Simulation summary

Task: estimate the r2SCAN+rVV10 result for Y$_{5}$SnBi$_{4}$ in I4/m.
Answer: avg. Im ε$_{inter}$ for λ from 800 to 2500 nm 18

Task: estimate the r2SCAN+rVV10 result for UI4Br in P-1.
Answer: volume per atom 42.0 Å³/atom

Task: estimate the HSE06 result for BaNi(CO$_{3}$)$_{2}$ in R$\bar{3}$.
Answer: calculated lowest direct bandgap 5.27 eV

Task: estimate the r2SCAN+SOC result for CsCl-type TlCl.
Answer: r2SCAN-calculated gap including spin-orbit effects 1.80 eV
Experiment gives it a band gap of 3.2 eV (single crystal, luminescence excitation spectra).

Task: estimate the r2SCAN+U+rVV10 result for Hg$_{2}$MnCl$_{6}$ in C2/m.
Answer: in-plane conduction-band effective mass 0.42 m_0, electron DOS effective mass 0.42 m_0, N$_{C}$ (300 K) 6.9e+18 cm⁻³, ΔE to next CB (same spin) 0.66 eV, hole eff. mass 2.6 m_0 and in-plane hole mass 1.7 m_0

Q: What does r2SCAN give for TiNbRhIr in I-4m2?
A: The mean atoms-in-molecules (AIM) basin volume for Ti is 9.4 Å3, the mean atoms-in-molecules (AIM) basin volume for Nb is 13.2 Å3, the mean atoms-in-molecules (AIM) basin volume for Rh is 17.7 Å3 and the mean atoms-in-molecules (AIM) basin volume for Ir is 21.1 Å3.

Task: estimate the r2SCAN result for Nb$_{2}$Ni$_{4}$Zn$_{3}$ in P$\bar{3}$m1.
Answer: NN Ni–Ni separation 2.41 Å, minimum Nb–Ni interatomic distance 2.49 Å and minimum Ni–Zn interatomic distance 2.49 Å

Task: estimate the r2SCAN+rVV10 shifted to the HSE06 gap result for SrIn$_{2}$Se$_{2}$S$_{2}$ in Cccm.
Answer: static refractive index n(0) 2.40, high-frequency dielectric constant ε$_{∞}$ 5.78, 589 nm refractive index 2.56, optical birefringence (λ → ∞) 0.252, birefringence Δn at 589 nm 0.306 and Abbe's number 11

Q: What does r2SCAN give for V$_{3}$RhIr$_{2}$ in P4/mmm?
A: The resistivity–mean free path product along the worst axis is 9.95 ×10⁻¹⁶ Ω m² and the current spin polarization is 4 %.

Q: What does r2SCAN give for SrTh(PO$_{4}$)$_{2}$ in C2?
A: The minimum P–O interatomic distance is 1.51 Å, the minimum Th–O interatomic distance is 2.37 Å and the minimum Sr–O interatomic distance is 2.56 Å.

Task: estimate the r2SCAN result for ordered Sc$_{5}$Sb$_{1.5}$As$_{1.5}$ in P$\bar{6}$2m.
Answer: As 4s orbital occupancy per atom 1.6, As 4s-band center vs. E$_{F}$ (occupied states) -11.64 eV, As 4p orbital occupancy per atom 4.0 and As 4p-band center vs. E$_{F}$ (occupied states) -3.65 eV

Task: estimate the r2SCAN result for Ba2(CO3)F2 in Pbcn.
Answer: Ba 5p orbital occupancy per atom 5.9, barium 5p band centre (filled states only, valence band top at zero) -10.38 eV, C 2p orbital occupancy per atom 1.4, carbon 2p band centre (filled states only, valence band top at zero) -5.60 eV, O 2p orbital occupancy per atom 4.9 and oxygen 2p band centre (filled states only, valence band top at zero) -2.79 eV